DFT results

Formula; Symmetry; Case; Method; Mean atomic volume [Å^3/atom]; observed
V2In; I4/mmm; -3% biaxial strain in the (001) plane; r2SCAN+SOC; 15.3; -
AgInTe2; I-42m; +0.5% biaxial strain in the (110) plane; PBEsol; 33.2; unstrained AgInTe2 (I-42d): volume = 33.02 Å³/atom (diffraction)
ordered CdS0.5Se0.5; #141; -; PBEsol; 21.0; -
MgHf3P4; #221; -; PBEsol; 17.7; -